r2SCAN gives EuInGeH (P3m1, No. 156) a K0 of 48 GPa.
r2SCAN+U gives Ra2CoPoO6 (Fm-3m, No. 225) a theoretical electronic band gap of 0.00 eV.
HSEsol predicts that Cs2PbF6 (Fm-3m) has a theoretical electronic band gap of 6.08 eV.
the Hubbard-I limit (on PBEsol, with multiplets scaled to measurement) predicts that La3SmAl2 (P21/m, No. 11) has an unoccupied 4f level position (EF = 0) of 0.55 eV and a lanthanide valence in the Hubbard-I approximation of 3.
PBE gives Cs2Hg2MnS4 (I-4) a maximum local magnetic moment of 4.00 μB, a saturation magnetization of 0.00 T and a lowest energy among non-FM spin configurations, referenced to FM of -18 meV per magnetic atom.
PBE gives NaMn2FeO6 (Cm, No. 8) a maximum local magnetic moment of 3.37 μB, a saturation magnetization of 0.32 T and a lowest energy among non-FM spin configurations, referenced to FM of -78 meV per magnetic atom.
r2SCAN+U predicts that KCrF5 (Immm) has a maximum local magnetic moment of 1.60 μB, a saturation magnetization of 0.00 T and a lowest energy among non-FM spin configurations, referenced to FM of -7.8 meV per magnetic atom.
r2SCAN predicts that Pb5CuF12 (Cmm2) has a D_calc of 7.12 g cm⁻³, an energy above the convex hull of competing phases of 40 meV atom⁻¹ and a cohesive energy of 3.98 eV/atom.
the learned potential PET-MAD, at its own relaxed structure and not DFT's gives Mg2Ru3Rh3B4 (P6/mmm, No. 191) a mean atomic volume of the MLFF-optimized structure of 12.57 Å³ per atom, a formation energy ΔEf with structures relaxed and evaluated by a machine-learned interatomic potential of -0.366 eV/atom and a formation energy with respect to competing phases, with relaxations and energies from the same ML interatomic potential of 145 meV atom⁻¹.
r2SCAN predicts that HfNi5 (P6/mmm, No. 191) has a volume of 12.3 Å³ per atom.
HSE06 predicts that WSe2 (P-6m2, No. 187) has a theoretical Eg (direct) of 2.00 eV. In experiments on WSe2 (P63/mmc), the smallest direct gap is 1.62 eV (spectroscopic ellipsometry).
r2SCAN+D4 gives AsCl3 (R-3, No. 148) a magnetic moment per atom of 0.00 μB/atom.
r2SCAN predicts that Pb3(AsO4)2 (C2, No. 5) has a volume of 15.4 Å³ per atom. As measured, Pb3(AsO4)2 (P21/c) has a volume of 15.04 Å³/atom (diffraction).
PBE against the same mixture predicts that LiAl(SO4)2 (P-4, No. 81) (compare: mixture) has a PBE energy relative to the mixture of competing phases of 21 meV atom⁻¹.
r2SCAN+U predicts that CoReO4 (Cmmm, No. 65) has a shear modulus of elasticity of 86 GPa and a Young's modulus of elasticity of 223 GPa.
r2SCAN predicts that Sr4Co2Fe2O11 (Immm, No. 71) has a D_calc of 5.50 g cm⁻³, an energy above the convex hull of competing phases of 53 meV atom⁻¹, a cohesive energy of 5.19 eV/atom and a DOS at the Fermi level of 0.06 per eV per atom.